## AgKO2 (C2/m)
GGA-PBEsol results
remark: without LO-TO splitting
highest-frequency Γ mode without LO–TO splitting: 581 cm⁻¹

## Ge3Si (R-3m)
GGA-PBEsol results
remark: without LO-TO splitting
highest-frequency Γ mode without LO–TO splitting: 461 cm⁻¹

## AlGa3NSb3 (Pmm2)
HSE results
remark: without LO-TO splitting
highest-frequency Γ mode without LO–TO splitting: 516 cm⁻¹

## Ba2Cl2FH (P-4m2)
GGA-PBEsol results
remark: without LO-TO splitting
highest-frequency Γ mode without LO–TO splitting: 834 cm⁻¹

## CaPtAgGe2 (F222), on the lattice of SrPtAgGe2
SevenNet-0 (machine-learned potential) results
remark: without LO-TO splitting
highest-frequency Γ mode without LO–TO splitting: 178 cm⁻¹

## Au2HgSnSSe3 (Cm)
GGA-PBEsol results
remark: without LO-TO splitting
highest-frequency Γ mode without LO–TO splitting: 298 cm⁻¹

## Cu2P2Zr (P-3m1)
GGA-PBEsol results
remark: without LO-TO splitting
highest-frequency Γ mode without LO–TO splitting: 350 cm⁻¹

## lutetium sulfide (C2/c)
GGA-PBEsol results
remark: without LO-TO splitting
highest-frequency Γ mode without LO–TO splitting: 330 cm⁻¹
observed: Lu2S3 (R-3c): highest zone-centre phonon = 312 cm⁻¹ (doped, highest Raman peak)

## Hg4S2SeTe (P-4m2)
GGA-PBEsol results
remark: without LO-TO splitting
highest-frequency Γ mode without LO–TO splitting: 236 cm⁻¹

## Hg2MgS3 (Cc)
r²SCAN results
remark: without LO-TO splitting
highest-frequency Γ mode without LO–TO splitting: 348 cm⁻¹

## As3Au4Ba2Ca2P (Cm)
PET-MAD-S 1.6 (machine-learned potential) results
remark: without LO-TO splitting
highest-frequency Γ mode without LO–TO splitting: 245 cm⁻¹

## PtS4Se2Sn2 (P3m1)
rVV10 results
remark: without LO-TO splitting
highest-frequency Γ mode without LO–TO splitting: 315 cm⁻¹